Mn2Te3 (space group R-3c), +1.6% biaxial strain in the (0001) plane; DFT-PBEsol; cell length a 6.766 Å; crystallographic density D$_{x}$ 7.274 g cm⁻³; average nearest-neighbor distance ⟨d$_{NN}$⟩ 2.652 Å; minimum distance from Te to its nearest neighbors 2.652 Å
potassium magnesium scandium nitride KMgScN$_{2}$ (space group P$\bar{4}$m2), +0.8% [001] uniaxial strain; GW (G0W0 from PBE); calculated min. direct gap 3.386 eV
B2 AuLi; DFT-PBEsol (remark: doubtful); mean Fermi speed 11.09 10⁵ m/s
MgZnW2O8 (space group P2); PET-OMat-S (machine-learned potential); atomic volume 11.5 Å³/atom
ruthenium iridium silicide RuIr$_{2}$Si$_{6}$ (space group P$\bar{3}$m1); DFT (LDA); near-Fermi-level density of states (DOS, window half-width ≈ 0.2 eV) 0.472 states/eV per atom
lead tin oxide PbSnO$_{3}$ (space group Amm2); DFT (LDA); atomic volume 13.3 Å³/atom; vs experimental value: PbSnO3 (Fd-3m): volume 15.39 Å³/atom (diffraction)
lanthanum ruthenium aluminum oxide La$_{2}$RuAlO$_{6}$ (space group P4/mmm); SevenNet-0 (machine-learned potential); atomic volume 11.9 Å³/atom
Sn$_{3}$CGe$_{2}$ (space group P3m1); PET-OMat-S (machine-learned potential); Hill shear modulus 28.16 GPa; polycrystalline Young's modulus (Hill) 71.78 GPa; single-crystal elastic constant C11 88.25 GPa; single-crystal elastic constant C12 35.37 GPa; single-crystal elastic constant C13 29.17 GPa; single-crystal elastic constant C33 115.3 GPa
Tl4AsF (space group R-3m); PBE+D3(BJ); atomic volume 27.0 Å³/atom
PtPd$_{3}$SiGe$_{3}$ (space group Pm), -1% equibiaxial strain in (001); DFT-PBE; cell length a 5.732 Å; lattice parameter b 3.567 Å; unit-cell parameter c 6.315 Å; crystallographic density D$_{x}$ 9.778 g cm⁻³; average nearest-neighbor distance ⟨d$_{NN}$⟩ 2.493 Å; minimum distance from Ge to its nearest neighbors 2.518 Å
samarium oxide SmO (space group Fm$\bar{3}$m); DFT (LDA); near-Fermi-level density of states (DOS, window half-width ≈ 0.2 eV) 3.965 states/eV per atom; mean Fermi speed 0.644 10⁵ m/s; electron spin polarization in an energy window around E$_{F}$ 95.39 %; maximum spin magnetic moment on a single atom 5.581 μB
ordered Sn$_{0.5}$Ge$_{0.5}$S (space group Pmn2$_{1}$), at a pressure of 8 GPa; DFT (LDA) (remark: doubtful: the gap is so narrow that the bands may be crossed or inverted); calculated min. direct gap 0.751 eV